Simulation summary

| formula | space group | theory | mean atomic volume [A^3/atom] | experimental value |
|---|---|---|---|---|
| Al4 C3 N1 Sm1 | P-3m1, #164 | DFT-r2SCAN | 12.3 | - |
| Zr6GeSi | Amm2 | DFT-r2SCAN | 21.1 | - |
| Sn$_7$Pd$_8$Hf$_9$ | F$\bar{4}$3m | DFT-r2SCAN | 21.3 | - |
| TiGe$_2$V$_2$O$_{10}$ | P4$_2$/mnm | r2SCAN+U | 9.7 | - |
| NiZrScSi$_4$Te$_2$ | Cmmm | DFT-r2SCAN | 19.2 | - |
| Tl$_2$Pd$_5$Hf | I4/mmm | DFT-r2SCAN | 19.4 | - |
| In$_2$Co$_{15}$Ag$_{15}$Sb$_2$O$_{38}$ | P3 | r2SCAN+U+rVV10 | 11.4 | - |
| Nb$_2$BaO$_6$ | P$\bar{3}$c1 | DFT-HSE06 | 15.6 | Nb2BaO6 (P21/c): volume 13.86 Å³/atom (diffraction) |